{"compound": "Mg2MnSe3", "space_group": "Imm2, #44", "system": "under 4 GPa pressure", "method": "BEEF-vdW", "remark": "doubtful", "m_h* (harmonic average over directions) [m_e]": 0.518}
{"compound": "SrMn2N3", "space_group": "Cmcm, #63", "method": "DFT-r2SCAN", "electronic density of states near the Fermi level (within about 0.4 eV) [states/eV per atom]": 0.534}
{"compound": "Co6NiTa2Sn2", "space_group": "P3m1, #156", "method": "DFT-HSE06", "formation enthalpy [eV/atom]": 0.4}
{"compound": "HgO", "space_group": "P3221", "method": "vdW-DF-C09", "mean atomic volume [Å3/atom]": 15, "lab value": "HgO (Imm2): volume = 16.13 Å³/atom (diffraction)"}
{"compound": "IrCo4Al2", "space_group": "R3m, #160", "method": "DFT-PBEsol", "formation enthalpy [eV/atom]": -0.1}
{"compound": "YNiGe", "space_group": "P63/mmc, #194", "method": "PET-OMat-S (machine-learned potential)", "elastic tensor component C44 [GPa]": 56.51, "Poisson's ratio from the Hill-averaged bulk and shear moduli": 0.301, "polycrystalline P-wave velocity [km/s]": 4.810, "polycrystalline shear wave velocity [km/s]": 2.567, "Debye temperature derived from elastic moduli [K]": 324.0}
{"compound": "TaNi4", "space_group": "R-3m, #166", "method": "DFT-r2SCAN", "computed electronic band gap [eV]": 0.0}
{"compound": "SnWO5", "space_group": "C2", "system": "+3% uniaxial strain along [010], other dimensions held", "method": "M06-2X", "computed direct band gap [eV]": 7.237}